Calculated properties

With HSE06, we obtain for AlGa₄In₂P₇ [R3m, No. 160] (pressure: 3 GPa) a calculated Eg (direct) of 2.219 eV. Calculations on Ga2AlN3 [P3m1] (-1% biaxial strain in the (0001) plane) with evGW0@r²SCAN yield a calculated Eg (direct) of 4.255 eV. Measurements on Ga2AlN3 (alloy, P63mc) find a band gap of 4.09 eV (film, photoluminescence peak). With HSE06, we obtain for SnGeS4 [P-42c] (on the lattice of SnGeSe4) a calculated Eg (direct) of 2.277 eV. Calculations on K2CuAgHf2Te6 [Amm2] with r2SCAN (remark: doubtful: the gap is so narrow that the bands may be crossed or inverted) yield a calculated Eg (direct) of 0.061 eV. With HISS, we obtain for C₁₆H₂₄Cl₂N₂O₄ [P-1, No. 2] (+2% (001) biaxial strain, out-of-plane dimension fixed) a calculated Eg (direct) of 2.962 eV. With LDA, we obtain for SnGeO3 [P21/m] a calculated Eg (direct) of 2.117 eV. With LDA, we obtain for Mg₇S₅Se₂ [R-3m, No. 166] ((0001) biaxial strain, ε = -2.4%) a calculated Eg (direct) of 2.686 eV. Calculations on C₈H₂₆Al₂N₄ [P-1, No. 2] with HSE06 yield a calculated Eg (direct) of 5.136 eV and a reciprocal of the direction-averaged inverse hole effective mass of 2.817 m₀. Calculations on GeSn₂Zn₃O₆ [P4mm, No. 99] with HSE06 yield a calculated Eg (direct) of 2.695 eV. Calculations on Ba₆SSe₃Te₂ [C2/m, No. 12] ((100) biaxial strain, ε = -1.6%) with HSE06 yield a calculated Eg (direct) of 2.492 eV, a strain energy Es of 6.078 meV per atom and an average in-plane normal stress (+ tensile, − compressive) of -1.601 GPa. Calculations on Ti2PtNiSi2 [R3m] (+2.4% uniaxial strain along [11-20], other dimensions held) with BLYP yield a calculated Eg (direct) of 1.168 eV. With HSE06, we obtain for AgCuSb₂O₄ [Pmn2₁, No. 31] a calculated Eg (direct) of 1.317 eV. Calculations on CuAgBa₂Te₂F₂ [P-4m2, No. 115] with r2SCAN yield a calculated Eg (direct) of 1.763 eV. Calculations on Sn₃Cd₄S₂Te₅ [Cm, No. 8] (cell parameters taken from Pb₄Sn₃S₂Te₅) with HSE06 yield a calculated Eg (direct) of 1.093 eV. Calculations on AlCr [Fd-3m, No. 227] with HISS yield a calculated Eg (direct) of 2.183 eV and a maximum spin magnetic moment on a single atom of 3.352 μB. With HSE06, we obtain for InCdRbI₄Br₂ [C2, No. 5] a calculated Eg (direct) of 3.055 eV. Calculations on AlSiO₃ [P-31m, No. 162] (uniaxial strain ε = +2% along [1-100]) with HSE06 yield a calculated Eg (direct) of 6.987 eV, a reciprocal of the direction-averaged inverse hole effective mass of 0.790 m₀, a strain energy Es of 4.270 meV per atom and a σ (uniaxial, tension positive) of 6.302 GPa. Calculations on Ag₂Cs₄PAs [Amm2, No. 38] ((100) biaxial strain, ε = +0.8%) with revPBE0 yield a calculated Eg (direct) of 2.404 eV. With vdW-DF2, we obtain for delafossite CuYO₂ [R-3m, No. 166] ((0001) biaxial strain, ε = +3%) a calculated Eg (direct) of 2.899 eV. With vdW-DF-cx, we obtain for C₄HN₅ [P2₁/c, No. 14] a calculated Eg (direct) of 4.011 eV. Calculations on Sc₂AgLiSe₄ [I-4, No. 82] with HISS yield a calculated Eg (direct) of 3.603 eV, a reciprocal of the direction-averaged inverse hole effective mass of 1.688 m₀, a modulus of rigidity (Hill average) of 10.10 GPa, a Young's modulus (Voigt–Reuss–Hill average) of 27.94 GPa, an elastic stiffness constant C11 of 46.80 GPa and an elastic stiffness constant C12 of 34.21 GPa. Calculations on InLaS₂ [R-3m, No. 166] ((0001) biaxial strain, ε = -1.5%) with HSE06 yield a calculated Eg (direct) of 2.647 eV, a reciprocal of the direction-averaged inverse hole effective mass of 0.347 m₀, a strain energy Es of 3.357 meV per atom and an average in-plane normal stress (+ tensile, − compressive) of -1.198 GPa. With r2SCAN, we obtain for RbK2Cu3P2 [R-3m] a calculated Eg (direct) of 1.499 eV. Calculations on Al₂TeSe₂ [P1, No. 1] (cell parameters taken from Ga₂TeSe₂) with HSE12 yield a calculated Eg (direct) of 3.311 eV. Calculations on TaGa₂SbO₈ [Cmmm, No. 65] (pressure: 3 GPa) with AK13 yield a calculated Eg (direct) of 2.771 eV. With B1WC, we obtain for In₅AlAs₆ [P31m, No. 157] a calculated Eg (direct) of 0.809 eV. With r²SCAN+rVV10, we obtain for Cs2Na2NiPdSe4 [Pmm2] a calculated Eg (direct) of 0.929 eV. With HSE03, we obtain for SnAuAs [C2, No. 5] (remark: doubtful: the gap is so narrow that the bands may be crossed or inverted) a calculated Eg (direct) of 0.751 eV. With PBEsol, we obtain for ZnAg₂SiSSe₃ [Cm, No. 8] ((001) biaxial strain, ε = -2.4%) a calculated Eg (direct) of 0.791 eV. Calculations on C₆H₁₂N₂O₈ [P-1, No. 2] (pressure: 2 GPa) with HSE06+D3 yield a calculated Eg (direct) of 5.720 eV. Calculations on ScGe₃O₆H₃ [R3m, No. 160] (pressure: 3 GPa) with PBE0 yield a calculated Eg (direct) of 3.913 eV. Calculations on MgZn5Se2Te4 [P3m1] (+1.5% uniaxial strain along [1-100]) with WC yield a calculated Eg (direct) of 0.783 eV.